Formula  Symmetry  Case  Method  Remark  Volume [Å³/atom]  lab value
rhombohedral Ti₂Pt₂GeSi  R3m  -  B3LYP  -  17.6  -
rhombohedral Pb₂HfSnO₆  R3  -  MACE-MPA-0 (machine-learned potential)  doubtful: it relaxed to a cell whose proportions differ from the given one's by over 8%  19.4  -
tetragonal V₃In  P4/mmm  -  r2SCAN+rVV10  -  15.0  -
monoclinic monocalcium aluminate  P2₁/m  -2.4% [100] uniaxial strain  r2SCAN meta-GGA  -  10.2  unstrained CaAl2O4 (P21/c): volume = 12.76 Å³/atom (diffraction)
trigonal GaAl₃N₃As  P3m1  biaxially strained by -1.6% in the (0001) plane  DFT-LDA  -  12.7  -
tetragonal TaGeSi  P4/mmm  -  DFT (PBEsol)  -  15.1  -
rhombohedral CsB₂NbO₆  R-3m  -  N12  -  14.3  CsB2NbO6 (Pmn21): volume = 14.58 Å³/atom (diffraction)
hexagonal Ag₃Cu₂In  P-6m2  -  r2SCAN+SOC  -  16.4  -
monoclinic antimony(III) oxide  P2₁/c  biaxially strained by -1.2% in the (010) plane  PET-OMat-S+D3(BJ) (machine-learned potential)  -  15.9  unstrained Sb2O3 (Fd-3m): volume = 17.10 Å³/atom (diffraction)
tetragonal ordered MgSe₀.₅Te₀.₅  I-42d  under 6 GPa pressure  DFT (PBEsol)  -  26.4  -
rhombohedral KScSe₂  R-3m  -  DFT (PBEsol)  -  25.3  -
rhombohedral SrNiF₆  R-3m  under 4 GPa pressure  DFT (PBEsol)  -  11.4  SrNiF6 (R-3m) at ambient pressure: volume = 12.02 Å³/atom (diffraction)
orthorhombic ordered Sn₀.₂₅Si₀.₂₅Ge₀.₅  Pmm2  -0.8% [100] uniaxial strain  GFN1-xTB (tight binding)  -  25.5  -
hexagonal CsRbNaP  P6₃mc  -  HSE06 hybrid DFT  -  37.9  -
monoclinic MoW₅Ru₂C₂N₂  C2  -  DFT (PBEsol)  -  11.9  -
tetragonal FeAu₂Cu  P4/mmm  -  r2SCAN meta-GGA  -  14.8  -
monoclinic molybdenum diarsenide  C2/m  +1.5% [001] uniaxial strain  r2SCAN meta-GGA  -  17.1  unstrained MoAs2 (C2): volume = 16.77 Å³/atom (diffraction)
Cd5ZnTeS3Se2  Cm  -  r2SCAN meta-GGA  -  26.9  -
GeTe2  Fdd2  -  DFT-LDA  -  34.3  -
triclinic Zr₂TaNb₅O₁₂  P1  -  r2SCAN meta-GGA  -  14.0  -
Ag2CdVTe4  I-42m  -0.5% uniaxial strain along [001]  SevenNet-0 (machine-learned potential)  -  32.7  -
gamma′-tetranickel nitride  -  biaxially strained by -1.2% in the (001) plane  CHGNet 0.3.0 (machine-learned potential)  -  10.2  -
orthorhombic Cs₂TeS₂  Cmc2₁  -  r2SCAN meta-GGA  -  37.3  -
rhombohedral cobalt aluminide  R-3m  -  r2SCAN meta-GGA  -  11.2  -